First-principles data

With r²SCAN, we obtain for V6IrSn (Pm-3, No. 200) a mean atomic volume of 14.2 A^3/atom.

Calculations on Ba3Sr2Sc4NbO13 (P-1, No. 2) with r²SCAN yield a mean atomic volume of 14.9 A^3/atom.

With r²SCAN, we obtain for B3As2P (Imm2) a mean atomic volume of 13.0 A^3/atom.

Calculations on Cs2TiGeO5 (R3, No. 146) with r²SCAN yield a mean atomic volume of 22.8 A^3/atom.

Calculations on TaRePtZn (F-43m, No. 216) with r²SCAN yield a mean atomic volume of 15.3 A^3/atom.

With r²SCAN, we obtain for PbAl2S3 (P-3m1, No. 164) a mean atomic volume of 23.3 A^3/atom.

Calculations on Cu(N2)(AsF6) (Pna21, No. 33) with r²SCAN+rVV10 yield a mean atomic volume of 13.7 A^3/atom.

With r²SCAN+U, we obtain for WO3 (P-421m) a mean atomic volume of 14.3 A^3/atom. Experimentally, WO3 (P21/c) has a volume of 13.22 Å³/atom (diffraction).

With r²SCAN, we obtain for Ba2Sr2HfZr3O12 (Pc, No. 7) a mean atomic volume of 14.3 A^3/atom.

With GGA-PBEsol, we obtain for BaAu2O2 (I41/amd) a mean atomic volume of 18.5 A^3/atom.

With r²SCAN, we obtain for Ag3GeO4 (P-43n, No. 218) a mean atomic volume of 13.7 A^3/atom.

With r²SCAN, we obtain for ThSiSe (I4/mmm, No. 139) a mean atomic volume of 23.7 A^3/atom.